Relaxed structures from a DFT study of Pd on B's site in BN (P63/mmc)

They can include metastable forms and reference structures, such as a clean host or a free molecule. Learned potentials proposed many of the starting structures, and made any amorphous part.

A periodic cell (B47N48Pd, charge -1, atomic moments summing to 1.7 μB), relaxed in r2SCAN+rVV10 with forces of up to 0.21 eV/Å left:
96
Lattice="3.7508 -6.4965 6.5286 -7.5016 0 6.5286 -5.001 -8.662 0" pbc="T T T"
N -3.617 -8.001 1.549
N 0.011 -1.46 1.546
B -3.726 -9.393 1.586
N -6.36 -7.999 1.56
B 0.008 -2.896 1.604
N -2.506 -1.475 1.644
B -1.251 -0.729 1.581
B -1.246 -5.072 1.727
N -3.74 -3.623 1.717
N -1.241 -3.629 1.662
B -2.493 -2.906 1.659
B -2.463 -7.252 1.755
N -2.491 -5.786 1.87
B -3.742 -5.035 2.026
N -4.993 -5.62 2.521
B -4.975 -5.787 4.277
N -4.973 -7.237 4.667
N -6.234 -5.046 4.709
N -3.712 -5.046 4.701
B -6.207 -7.936 4.788
B -3.738 -7.933 4.786
N -7.469 -7.215 4.829
N -2.474 -7.215 4.831
B -7.461 -5.766 4.826
B -2.486 -5.766 4.823
B -6.225 -3.624 4.827
B -3.718 -3.623 4.831
N -4.972 -2.892 4.832
B -3.728 -12.268 4.91
N -4.972 -11.548 4.933
N -2.477 -11.544 4.906
B -7.47 -10.105 4.921
B -4.973 -10.101 4.907
B -2.478 -10.095 4.914
N -8.722 -9.382 4.906
N -6.221 -9.386 4.905
N -3.723 -9.383 4.896
N -1.223 -9.378 4.931
B -8.709 -7.937 4.882
B -1.231 -7.931 4.901
N 0.027 -7.212 4.928
B 0.022 -5.769 4.925
N -1.223 -5.051 4.931
N 1.279 -5.051 4.903
B -1.223 -3.609 4.933
N -2.469 -2.886 4.933
B -4.964 -1.454 4.883
Pd -1.238 -13.236 7.208
N -3.746 -7.963 8.11
B -4.991 -7.24 8.123
B -2.498 -7.245 8.13
N -4.999 -5.798 8.133
B -6.247 -5.071 8.145
B -3.751 -5.08 8.134
N -6.242 -3.63 8.144
N -6.242 -12.299 8.211
B -7.488 -11.577 8.182
N -9.977 -10.145 8.201
N -7.484 -10.136 8.198
N -4.991 -10.131 8.201
N -2.501 -10.118 8.237
B -8.733 -9.411 8.225
B -6.238 -9.411 8.184
B -3.746 -9.404 8.163
B -1.245 -9.403 8.216
N -6.231 -7.967 8.167
N -1.251 -7.965 8.152
B -7.475 -7.242 8.221
B 0 -7.243 8.193
N -7.492 -5.796 8.193
N -2.508 -5.802 8.15
B -1.261 -5.082 8.215
N -3.738 -3.64 8.166
B -4.986 -2.914 8.166
B -3.768 -13.752 8.28
B -4.986 -11.576 8.265
N -8.703 -7.968 8.29
N -0.031 -5.803 8.267
N -3.743 -12.287 8.399
B -2.493 -11.532 8.554
B -7.455 -14.447 11.425
N -8.72 -13.714 11.436
N -6.218 -13.713 11.422
B -8.722 -12.251 11.438
B -6.214 -12.268 11.443
N -7.467 -11.541 11.445
N -3.723 -9.378 11.443
B -3.72 -7.939 11.438
N -4.975 -7.218 11.434
N -2.466 -7.22 11.414
B -4.984 -5.782 11.432
N -4.973 -11.544 11.455
B -7.475 -10.095 11.463
B -4.97 -10.102 11.458
N -6.223 -9.379 11.467
B -6.229 -7.937 11.458

A periodic cell (B99N100Pd, charge -1, atomic moments summing to 1.7 μB), relaxed in r2SCAN+rVV10 with forces of up to 0.15 eV/Å left:
200
Lattice="12.5026 0 0 6.2513 10.8276 0 0 0 13.0573" pbc="T T T"
Pd 12.487 1.934 0.654
N 1.357 0.669 1.52
N 11.119 0.67 1.528
N 6.238 9.375 1.525
N 6.237 5.041 1.636
B 4.988 5.764 1.636
B 7.487 5.765 1.635
B 9.985 5.762 1.644
B 14.992 5.762 1.645
N 4.988 7.206 1.608
N 7.487 7.206 1.606
N 9.99 7.201 1.606
N 12.488 7.204 1.605
N 14.987 7.202 1.61
B 6.237 7.941 1.582
B 8.741 7.924 1.626
B 11.238 7.923 1.617
B 13.738 7.923 1.618
B 16.236 7.925 1.627
N 11.244 9.362 1.642
N 13.733 9.363 1.642
B 7.5 10.104 1.567
B 17.478 10.104 1.568
N 6.237 0.703 1.684
N 8.704 0.702 1.747
B 2.512 1.417 1.734
B 4.998 1.427 1.713
B 7.477 1.428 1.712
B 9.963 1.418 1.739
N 4.988 2.874 1.68
N 7.487 2.875 1.682
B 3.732 3.595 1.728
B 6.237 3.596 1.661
B 8.742 3.596 1.73
N 3.739 5.041 1.666
N 8.735 5.041 1.666
N 11.234 5.051 1.704
N 13.744 5.051 1.701
B 12.489 5.766 1.679
N 8.752 9.355 1.654
N 16.225 9.357 1.651
B 9.995 10.086 1.683
B 12.488 10.087 1.661
B 14.982 10.087 1.68
N 3.771 0.701 1.75
N 2.488 2.882 1.845
N 9.987 2.882 1.851
B 11.238 3.632 1.999
B 13.74 3.632 1.994
N 12.491 3.042 2.482
B 12.507 2.885 4.282
N 12.509 1.435 4.652
N 11.247 3.623 4.692
N 13.77 3.623 4.682
B 1.242 0.735 4.764
B 11.273 0.735 4.766
N 2.505 1.454 4.813
N 10.01 1.453 4.818
B 2.497 2.903 4.804
B 10.018 2.903 4.811
B 11.257 5.047 4.811
B 13.761 5.047 4.808
N 12.509 5.782 4.818
B 3.75 0.736 4.877
B 6.258 0.735 4.915
B 8.766 0.736 4.88
N 5.006 1.456 4.919
N 7.509 1.455 4.921
B 5.005 2.9 4.928
B 7.511 2.9 4.93
N 3.757 3.621 4.922
N 6.257 3.621 4.941
N 8.757 3.621 4.926
B 3.756 5.062 4.917
B 6.258 5.064 4.928
B 8.759 5.062 4.919
N 5.008 5.786 4.926
N 7.507 5.786 4.925
N 10.008 5.784 4.911
N 15.01 5.784 4.911
B 5.008 7.229 4.911
B 7.508 7.229 4.91
B 10.009 7.226 4.909
B 12.509 7.221 4.874
B 15.01 7.225 4.909
N 6.258 7.948 4.903
N 8.758 7.949 4.915
N 11.259 7.95 4.899
N 13.759 7.949 4.899
N 16.26 7.949 4.916
B 6.258 9.396 4.873
B 8.755 9.396 4.893
B 11.257 9.395 4.901
B 13.761 9.395 4.902
B 16.264 9.396 4.894
N 7.508 10.113 4.871
N 10.008 10.116 4.901
N 12.509 10.117 4.906
N 15.01 10.116 4.903
N 17.511 10.113 4.873
N 1.239 0.715 8.123
N 3.739 0.715 8.143
N 8.741 0.715 8.145
N 11.241 0.715 8.124
B 2.488 1.437 8.124
B 4.989 1.436 8.149
B 9.991 1.437 8.127
B 12.491 1.438 8.109
N 2.489 2.88 8.129
N 9.991 2.88 8.131
N 12.491 2.88 8.123
B 3.739 3.602 8.141
B 8.741 3.602 8.142
B 11.242 3.602 8.117
B 13.74 3.601 8.116
N 11.241 5.046 8.13
N 13.741 5.046 8.129
B 9.991 5.767 8.139
B 12.491 5.767 8.129
B 14.991 5.767 8.139
N 12.491 7.212 8.145
B 6.24 7.934 8.149
B 8.74 7.933 8.148
B 11.241 7.933 8.146
B 13.741 7.933 8.147
B 16.242 7.934 8.149
N 6.24 9.377 8.139
N 8.74 9.377 8.144
N 16.242 9.377 8.146
B 7.49 10.1 8.129
B 9.99 10.099 8.143
B 14.992 10.099 8.145
B 17.492 10.1 8.13
N 6.24 0.715 8.158
B 7.49 1.436 8.151
N 4.99 2.88 8.158
N 7.49 2.88 8.158
B 6.24 3.602 8.158
N 3.739 5.046 8.152
N 6.24 5.046 8.165
N 8.741 5.046 8.152
B 4.989 5.768 8.157
B 7.49 5.768 8.157
N 4.989 7.212 8.157
N 7.49 7.211 8.156
N 9.991 7.211 8.15
N 14.991 7.212 8.151
N 11.241 9.377 8.154
N 13.741 9.377 8.155
B 12.491 10.098 8.153
B 1.268 0.725 11.4
B 3.759 0.734 11.421
B 6.256 0.734 11.444
B 8.754 0.733 11.425
B 11.244 0.725 11.401
N 2.509 1.456 11.391
N 5.007 1.456 11.437
N 7.505 1.456 11.439
N 10.003 1.456 11.392
N 12.507 1.451 11.408
B 2.511 2.9 11.406
B 5.008 2.899 11.44
B 7.506 2.9 11.44
B 10.002 2.9 11.405
B 12.508 2.912 11.415
N 3.758 3.622 11.427
N 6.257 3.622 11.44
N 8.755 3.622 11.426
N 11.252 3.625 11.397
N 13.763 3.625 11.398
B 3.757 5.066 11.434
B 6.257 5.065 11.437
B 8.756 5.066 11.431
B 11.256 5.069 11.423
B 13.76 5.069 11.425
N 5.007 5.787 11.431
N 7.507 5.787 11.429
N 10.006 5.788 11.427
N 12.508 5.787 11.431
N 15.01 5.788 11.431
B 5.007 7.231 11.425
B 7.507 7.231 11.423
B 10.007 7.232 11.43
B 12.508 7.232 11.437
B 15.009 7.231 11.434
N 6.257 7.952 11.41
N 8.757 7.952 11.418
N 11.258 7.953 11.431
N 13.758 7.952 11.434
N 16.259 7.952 11.424
B 6.257 9.394 11.403
B 8.759 9.395 11.415
B 11.258 9.396 11.436
B 13.758 9.396 11.439
B 16.256 9.395 11.421
N 7.508 10.115 11.389
N 10.008 10.118 11.422
N 12.508 10.118 11.439
N 15.008 10.118 11.429
N 17.507 10.115 11.392

A periodic cell (B47N48Pd, charge -3), relaxed in r2SCAN+rVV10 with forces of up to 0.21 eV/Å left:
96
Lattice="3.7508 -6.4965 6.5286 -7.5016 0 6.5286 -5.001 -8.662 0" pbc="T T T"
N -3.749 -3.63 1.496
N -1.242 -3.629 1.635
B -2.511 -2.918 1.566
B 0.003 -2.886 1.633
N -2.52 -1.488 1.613
N 0.009 -1.458 1.64
B -3.714 -9.377 1.683
N -3.615 -8.008 1.702
B -1.25 -5.076 1.723
B -1.27 -0.714 1.7
N -6.359 -8.01 1.833
B -2.459 -7.27 1.794
B -3.779 -5.076 1.824
N -2.467 -5.794 1.867
N -4.992 -5.51 2.554
B -4.978 -5.777 4.161
N -4.976 -7.236 4.606
B -6.206 -7.937 4.731
B -3.746 -7.936 4.713
N -6.235 -5.05 4.691
N -3.709 -5.053 4.675
N -3.731 -9.384 4.841
N -7.472 -7.22 4.824
N -2.474 -7.221 4.787
B -7.459 -5.768 4.805
B -2.486 -5.772 4.783
B -6.223 -3.635 4.801
B -3.718 -3.636 4.792
N -4.97 -2.894 4.799
N -4.976 -11.552 4.918
N -2.487 -11.533 4.942
B -7.469 -10.11 4.898
B -4.975 -10.105 4.868
B -2.484 -10.104 4.892
N -8.723 -9.387 4.909
N -6.225 -9.389 4.875
N -1.223 -9.38 4.898
B -8.714 -7.936 4.908
B -1.232 -7.939 4.866
N 0.029 -7.217 4.92
B 0.028 -5.772 4.944
N -1.22 -5.056 4.918
B -1.223 -3.614 4.914
N -2.471 -2.892 4.906
B -4.968 -1.457 4.893
B -3.717 -12.26 4.952
N 1.28 -5.051 4.983
B -1.221 -12.227 5.259
Pd -1.263 -13.121 7.28
N -2.502 -10.122 8.028
B -1.248 -9.413 8.023
N -1.258 -7.963 8.047
B -3.734 -9.415 8.067
N -3.745 -7.961 8.052
B -4.984 -7.237 8.1
B -2.498 -7.244 8.065
B -0.007 -7.247 8.149
N -4.996 -5.794 8.131
N -2.514 -5.801 8.121
B -3.751 -5.077 8.128
N -6.251 -12.298 8.219
B -7.488 -11.577 8.193
N -9.962 -10.154 8.225
N -7.474 -10.135 8.2
N -4.989 -10.132 8.167
B -8.724 -9.411 8.238
B -6.227 -9.411 8.17
N -6.219 -7.965 8.154
B -7.463 -7.241 8.22
N -7.482 -5.794 8.205
B -6.246 -5.066 8.155
B -1.267 -5.081 8.204
N -6.24 -3.627 8.164
N -3.737 -3.64 8.168
B -4.983 -2.913 8.188
B -4.983 -11.584 8.273
N -8.678 -7.971 8.295
N -0.052 -5.808 8.263
B -3.772 -13.772 8.373
N -3.771 -12.294 8.434
B -2.461 -11.575 8.359
N -4.968 -11.544 11.448
B -4.968 -10.106 11.444
N -6.216 -9.376 11.434
N -3.719 -9.382 11.438
N -6.218 -13.711 11.504
B -6.222 -12.258 11.491
N -7.455 -11.53 11.488
B -7.47 -10.104 11.453
B -6.222 -7.938 11.468
B -3.718 -7.944 11.492
N -4.969 -7.218 11.507
N -2.466 -7.221 11.484
B -7.46 -14.44 11.572
B -4.975 -5.775 11.576
N -8.72 -13.717 11.656

A periodic cell (B99N100Pd, charge -3), relaxed in r2SCAN+rVV10:
200
Lattice="12.5026 0 0 6.2513 10.8276 0 0 0 13.0573" pbc="T T T"
Pd 12.464 2.024 0.723
N 11.231 5.037 1.491
N 13.736 5.037 1.482
B 9.994 5.745 1.542
B 12.483 5.748 1.483
B 14.973 5.746 1.535
N 12.484 7.199 1.5
N 14.977 7.193 1.541
B 13.731 7.917 1.546
N 3.733 5.039 1.621
N 6.232 5.042 1.641
N 8.731 5.038 1.629
B 4.978 5.763 1.621
B 7.487 5.763 1.625
N 4.981 7.204 1.605
N 7.484 7.204 1.611
N 9.992 7.192 1.552
B 6.232 7.95 1.623
B 8.745 7.917 1.621
B 11.237 7.916 1.556
B 16.224 7.92 1.601
N 6.233 9.374 1.649
N 11.245 9.356 1.619
N 13.726 9.357 1.602
B 12.485 10.084 1.628
N 1.343 0.663 1.727
N 6.235 0.699 1.655
N 8.689 0.698 1.743
B 4.997 1.425 1.707
B 7.472 1.426 1.696
N 4.989 2.873 1.687
N 7.476 2.874 1.69
B 3.722 3.588 1.721
B 6.232 3.595 1.665
B 8.742 3.588 1.737
N 8.761 9.34 1.689
N 16.211 9.345 1.655
B 7.508 10.118 1.695
B 9.995 10.082 1.694
B 14.976 10.085 1.669
B 17.463 10.123 1.721
N 3.782 0.695 1.767
N 11.133 0.666 1.848
B 2.503 1.399 1.804
B 9.967 1.4 1.847
B 11.265 3.59 1.827
B 13.703 3.591 1.817
N 2.503 2.876 1.86
N 9.96 2.879 1.898
N 12.489 3.143 2.524
B 12.501 2.888 4.14
N 12.505 1.434 4.596
N 13.768 3.618 4.648
B 1.231 0.735 4.714
B 11.276 0.734 4.713
N 11.241 3.616 4.663
N 2.502 1.448 4.798
N 10.006 1.448 4.814
B 2.487 2.9 4.77
B 10.02 2.899 4.786
B 11.253 5.033 4.766
B 13.757 5.033 4.759
N 12.505 5.776 4.764
B 12.505 7.211 4.834
B 3.74 0.733 4.865
B 6.254 0.73 4.913
B 8.767 0.733 4.878
N 5.002 1.449 4.921
N 7.505 1.449 4.928
B 4.998 2.895 4.924
B 7.509 2.895 4.932
N 3.753 3.616 4.916
N 6.253 3.615 4.948
N 8.753 3.616 4.93
B 3.751 5.055 4.903
B 6.253 5.058 4.929
B 8.756 5.055 4.911
N 5.004 5.78 4.928
N 7.502 5.78 4.931
N 10.003 5.778 4.894
N 15.006 5.778 4.888
B 5.005 7.223 4.909
B 7.503 7.223 4.909
B 10.003 7.218 4.889
B 15.007 7.218 4.888
N 6.254 7.942 4.911
N 8.753 7.943 4.914
N 11.255 7.943 4.878
N 13.755 7.943 4.876
N 16.256 7.943 4.914
B 6.254 9.393 4.866
B 8.746 9.392 4.883
B 11.252 9.388 4.886
B 13.759 9.388 4.888
B 16.264 9.393 4.888
N 7.502 10.108 4.865
N 10.003 10.11 4.896
N 12.505 10.11 4.901
N 15.007 10.11 4.902
N 17.508 10.107 4.873
N 1.243 0.706 8.131
N 3.744 0.706 8.143
N 11.246 0.706 8.138
B 2.491 1.428 8.13
B 4.993 1.427 8.15
B 9.997 1.428 8.138
B 12.496 1.431 8.121
N 2.494 2.87 8.132
N 9.995 2.87 8.139
N 12.495 2.871 8.13
B 3.741 3.592 8.142
B 8.747 3.592 8.146
B 11.248 3.591 8.131
B 13.743 3.591 8.127
N 3.744 5.037 8.149
N 8.745 5.037 8.149
N 11.246 5.037 8.129
N 13.746 5.036 8.127
B 9.997 5.757 8.137
B 12.496 5.756 8.127
B 14.994 5.757 8.137
N 9.995 7.202 8.142
N 12.496 7.202 8.135
N 14.996 7.202 8.144
B 6.244 7.925 8.15
B 8.745 7.925 8.144
B 11.246 7.923 8.139
B 13.745 7.923 8.141
B 16.246 7.925 8.149
N 6.244 9.368 8.144
N 8.745 9.368 8.142
N 11.245 9.368 8.146
N 13.746 9.368 8.149
B 7.494 10.092 8.134
B 9.995 10.09 8.14
B 12.495 10.089 8.149
B 14.996 10.091 8.148
B 17.497 10.092 8.139
N 6.244 0.705 8.157
N 8.745 0.706 8.152
B 7.495 1.427 8.154
N 4.994 2.87 8.156
N 7.495 2.871 8.159
B 6.244 3.592 8.157
N 6.244 5.036 8.16
B 4.993 5.758 8.155
B 7.496 5.758 8.153
N 4.994 7.202 8.156
N 7.495 7.202 8.153
N 16.246 9.368 8.15
B 6.255 0.728 11.447
N 5.005 1.45 11.443
N 7.504 1.45 11.441
B 5.004 2.895 11.44
B 7.506 2.895 11.436
N 3.76 3.618 11.42
N 6.255 3.616 11.427
N 8.75 3.619 11.411
B 3.757 5.06 11.414
B 6.256 5.06 11.426
B 8.754 5.061 11.405
B 11.25 5.055 11.414
B 13.763 5.054 11.424
N 5.008 5.783 11.414
N 7.502 5.783 11.409
N 9.998 5.787 11.372
N 12.507 5.784 11.398
N 15.015 5.786 11.382
B 5.007 7.226 11.434
B 7.504 7.227 11.43
B 10.002 7.225 11.397
B 12.507 7.218 11.399
B 15.011 7.224 11.404
N 6.255 7.949 11.441
N 8.753 7.949 11.414
N 11.255 7.947 11.392
N 13.759 7.946 11.396
N 16.26 7.948 11.42
B 11.254 9.389 11.43
B 13.759 9.389 11.431
N 10.005 10.113 11.449
N 12.506 10.111 11.429
N 15.007 10.112 11.448
B 3.749 0.732 11.473
B 8.76 0.732 11.467
N 2.506 1.455 11.495
N 10.001 1.455 11.482
B 2.497 2.906 11.474
B 10.012 2.907 11.46
N 11.241 3.633 11.456
N 13.771 3.632 11.472
B 6.255 9.394 11.499
B 8.753 9.393 11.464
B 16.26 9.392 11.466
N 7.506 10.113 11.499
N 17.506 10.112 11.499
B 1.258 0.731 11.582
B 11.25 0.732 11.574
N 12.504 1.448 11.638
B 12.504 2.932 11.799

A periodic cell (B47N48Pd, charge +1), relaxed in HSE06 with forces of up to 0.40 eV/Å left:
96
Lattice="3.7508 -6.4965 6.5286 -7.5016 0 6.5286 -5.001 -8.662 0" pbc="T T T"
B -1.263 -0.758 1.419
B -2.498 -2.897 1.536
N -3.75 -3.603 1.592
N -1.248 -3.612 1.597
B 0.003 -2.896 1.598
N -0.003 -1.448 1.578
B -3.736 -9.421 1.652
N -2.494 -5.771 1.749
B -1.241 -5.051 1.664
B -3.73 -5.038 1.735
B -2.472 -7.207 1.755
N -3.643 -8.017 1.883
N -5.016 -5.643 1.864
Pd -5.229 -7.352 2.689
B -3.748 -12.273 4.876
N -2.499 -11.551 4.89
N -5 -11.545 4.893
B -7.508 -10.105 4.893
B -4.992 -10.111 4.941
B -2.491 -10.113 4.923
N -8.75 -9.381 4.874
N -6.246 -9.377 4.929
N -1.247 -9.386 4.901
B -8.76 -7.942 4.892
B -1.24 -7.944 4.912
N -7.495 -7.217 4.935
N 0.002 -7.218 4.864
B -7.504 -5.764 4.948
B 0.002 -5.774 4.866
N 1.25 -5.052 4.852
N -1.249 -5.048 4.893
B -6.253 -3.599 4.918
B -3.75 -3.598 4.922
B -1.25 -3.606 4.89
N -5.001 -2.884 4.9
N -2.499 -2.881 4.889
B -5.005 -1.441 4.874
N -3.744 -9.385 4.971
B -6.264 -7.946 5.018
B -3.716 -7.949 5.017
N -4.984 -7.208 4.995
N -2.49 -7.215 4.973
B -2.493 -5.769 4.954
B -4.993 -5.74 5.022
N -6.249 -5.047 4.974
N -3.744 -5.043 4.979
N -2.589 -14.485 7.833
B -3.793 -13.705 7.954
N 1.239 -7.956 7.966
B -0.008 -7.22 7.996
N -0.022 -5.774 7.976
N -6.254 -12.266 8.109
N -3.758 -12.269 8.117
B -7.501 -11.545 8.13
B -5.011 -11.541 8.127
N -9.987 -10.117 8.11
N -7.496 -10.103 8.14
N -5.002 -10.1 8.143
N -2.508 -10.082 8.109
B -8.741 -9.385 8.143
B -6.249 -9.378 8.149
B -3.759 -9.369 8.123
B -1.25 -9.374 8.105
N -6.246 -7.935 8.143
N -3.751 -7.93 8.128
N -1.251 -7.935 8.077
B -2.5 -7.212 8.109
N -5 -5.769 8.148
N -2.503 -5.771 8.116
B -3.749 -5.05 8.139
B -1.264 -5.045 8.069
N -6.249 -3.608 8.149
N -3.746 -3.61 8.131
B -4.993 -2.896 8.125
B -2.528 -11.514 8.18
N -8.739 -7.94 8.166
B -7.492 -7.213 8.164
B -4.998 -7.209 8.152
N -7.497 -5.772 8.176
B -6.248 -5.049 8.162
B -7.506 -14.437 11.386
N -8.752 -13.716 11.371
N -6.25 -13.716 11.405
B -8.75 -12.277 11.399
B -6.253 -12.273 11.412
N -7.5 -11.553 11.407
N -4.999 -11.551 11.429
B -7.499 -10.11 11.406
B -5.002 -10.105 11.407
N -6.25 -9.386 11.388
N -3.751 -9.383 11.406
B -6.25 -7.942 11.377
B -3.753 -7.939 11.381
N -5.001 -7.22 11.367
N -2.501 -7.218 11.387
B -5 -5.775 11.378

A periodic cell (B47N48Pd, net moment 1 μB), relaxed in HSE06 with forces of up to 0.42 eV/Å left:
96
Lattice="3.7508 -6.4965 6.5286 -7.5016 0 6.5286 -5.001 -8.662 0" pbc="T T T"
B -1.251 -0.745 1.41
B -2.503 -2.892 1.527
N -3.75 -3.595 1.584
N -1.254 -3.617 1.589
B -0.001 -2.897 1.581
N 0.003 -1.46 1.556
B -3.72 -9.42 1.657
B -1.262 -5.062 1.67
B -2.497 -7.237 1.781
N -2.511 -5.78 1.773
B -3.766 -5.039 1.762
N -3.641 -8.05 1.929
N -5.038 -5.619 1.92
Pd -5.329 -7.402 2.798
N 1.252 -5.052 4.845
B -3.747 -12.272 4.876
N -2.498 -11.551 4.886
N -4.998 -11.546 4.897
B -7.504 -10.104 4.91
B -2.493 -10.111 4.926
N -8.749 -9.38 4.886
N -1.247 -9.385 4.894
B -8.757 -7.94 4.91
B -1.241 -7.942 4.903
N 0.003 -7.218 4.854
B -2.493 -5.769 4.944
B 0.003 -5.773 4.859
N -1.247 -5.049 4.887
B -6.252 -3.601 4.922
B -3.749 -3.599 4.919
B -1.248 -3.606 4.889
N -5 -2.883 4.899
N -2.497 -2.881 4.893
B -5.003 -1.441 4.876
B -4.992 -10.109 4.957
N -6.246 -9.379 4.964
N -3.744 -9.386 4.99
B -6.259 -7.944 5.036
B -3.719 -7.948 5.013
N -7.496 -7.215 4.967
N -4.982 -7.206 5.029
N -2.488 -7.215 4.97
B -7.502 -5.764 4.964
B -4.993 -5.743 5.018
N -6.25 -5.045 4.996
N -3.743 -5.042 4.979
N -2.573 -14.477 7.841
B -3.771 -13.699 7.943
N 1.246 -7.952 7.949
B 0.003 -7.211 7.983
N -0.015 -5.764 7.96
N -6.249 -12.265 8.094
N -3.757 -12.255 8.09
B -7.495 -11.546 8.118
B -5.001 -11.538 8.104
N -9.976 -10.136 8.082
N -7.491 -10.105 8.13
N -4.998 -10.093 8.126
N -2.512 -10.061 8.076
B -8.741 -9.389 8.131
B -6.245 -9.379 8.14
B -3.754 -9.358 8.102
B -1.248 -9.368 8.086
N -6.243 -7.935 8.142
N -3.75 -7.919 8.12
N -1.244 -7.926 8.061
B -4.998 -7.207 8.149
B -2.493 -7.208 8.099
N -5.002 -5.769 8.15
N -2.501 -5.769 8.11
B -3.748 -5.052 8.134
B -1.256 -5.044 8.057
N -6.248 -3.614 8.136
N -3.739 -3.616 8.121
B -4.988 -2.903 8.106
B -2.511 -11.498 8.185
N -8.735 -7.945 8.165
B -7.497 -7.219 8.165
N -7.504 -5.777 8.18
B -6.255 -5.051 8.159
B -7.504 -14.436 11.389
N -8.75 -13.715 11.365
N -6.249 -13.715 11.409
B -8.75 -12.276 11.399
B -6.252 -12.272 11.416
N -7.5 -11.552 11.402
N -4.999 -11.55 11.435
B -7.499 -10.109 11.4
B -5.001 -10.105 11.405
N -6.25 -9.385 11.38
N -3.75 -9.383 11.403
B -6.248 -7.941 11.37
B -3.75 -7.939 11.379
N -4.999 -7.219 11.358
N -2.499 -7.218 11.383
B -4.997 -5.774 11.374

A periodic cell (B47N48Pd, charge -1, net moment 2 μB), relaxed in HSE06 with forces of up to 0.21 eV/Å left:
96
Lattice="3.7508 -6.4965 6.5286 -7.5016 0 6.5286 -5.001 -8.662 0" pbc="T T T"
N -3.647 -8 1.209
N -2.501 -5.77 1.522
N -3.757 -3.576 1.482
N -1.256 -3.607 1.54
B -2.51 -2.882 1.478
B -0.007 -2.879 1.542
N -2.531 -1.455 1.472
N -0.003 -1.449 1.5
B -1.262 -5.053 1.553
B -3.76 -5.019 1.606
B -1.282 -0.731 1.578
N -6.377 -8.026 1.822
N -4.99 -5.613 1.872
Pd -4.709 -7.406 2.819
B -3.751 -12.271 4.918
N -5.003 -11.55 4.938
N -2.502 -11.549 4.908
B -7.506 -10.104 4.918
B -2.501 -10.109 4.932
N -8.754 -9.383 4.874
N -1.253 -9.382 4.893
B -8.76 -7.938 4.888
B -1.249 -7.939 4.913
N -0.001 -7.216 4.881
B -7.507 -5.771 4.929
B 0 -5.773 4.902
N 1.248 -5.051 4.893
N -1.251 -5.05 4.922
B -6.255 -3.604 4.894
B -3.753 -3.606 4.917
B -1.253 -3.607 4.923
N -5.002 -2.885 4.877
N -2.503 -2.885 4.908
B -5.005 -1.441 4.856
B -5.005 -10.11 4.977
N -6.256 -9.385 4.987
N -3.754 -9.389 4.987
B -6.271 -7.943 4.995
B -3.746 -7.943 4.992
N -7.511 -7.215 4.951
N -2.497 -7.213 4.972
B -5.008 -5.756 4.996
B -2.5 -5.769 4.962
N -6.258 -5.045 4.959
N -3.751 -5.047 4.983
N -5.012 -7.211 5.066
B -11.23 -9.392 7.929
B -9.985 -7.234 7.944
N -9.982 -10.132 8.036
N -2.521 -10.073 8.126
B -8.745 -9.389 8.075
B -1.263 -9.37 8.071
N -8.721 -7.947 8.052
N -1.271 -7.928 8.08
B -7.494 -7.217 8.123
B -2.513 -7.211 8.129
B -0.017 -7.213 8.063
N -7.504 -5.773 8.122
N -2.518 -5.771 8.145
N -0.037 -5.773 8.115
B -1.267 -5.051 8.147
B -6.261 -5.047 8.14
N -6.254 -3.61 8.112
B -4.998 -2.897 8.109
N -6.256 -12.269 8.182
B -7.5 -11.551 8.166
B -4.995 -11.553 8.22
N -7.497 -10.11 8.153
N -5.006 -10.103 8.19
B -6.251 -9.385 8.172
B -3.761 -9.371 8.154
N -6.248 -7.94 8.168
N -3.764 -7.927 8.151
B -5.007 -7.211 8.17
N -5.011 -5.77 8.167
B -3.76 -5.052 8.164
N -3.749 -3.614 8.157
B -3.768 -13.73 8.256
N -3.758 -12.268 8.292
B -2.497 -11.524 8.275
B -7.506 -14.434 11.405
N -8.755 -13.713 11.376
N -6.253 -13.711 11.382
B -8.754 -12.274 11.411
B -6.255 -12.27 11.4
N -7.505 -11.548 11.397
N -5.004 -11.546 11.412
B -7.504 -10.106 11.405
B -5.004 -10.104 11.397
N -6.254 -9.382 11.387
N -3.753 -9.382 11.389
B -6.251 -7.938 11.397
B -3.752 -7.937 11.381
N -5.002 -7.216 11.385
N -2.503 -7.218 11.366
B -5 -5.771 11.404
